BaZn2S3 in Pca21 was studied in r2SCAN, where its atomic volume equals 24.3 Å3/atom. Within r2SCAN, VScO4 in P2/c is found to have an atomic volume of 10.2 Å3/atom. In experiments on VScO4 (I41/amd), the volume is 11.72 Å³/atom (diffraction).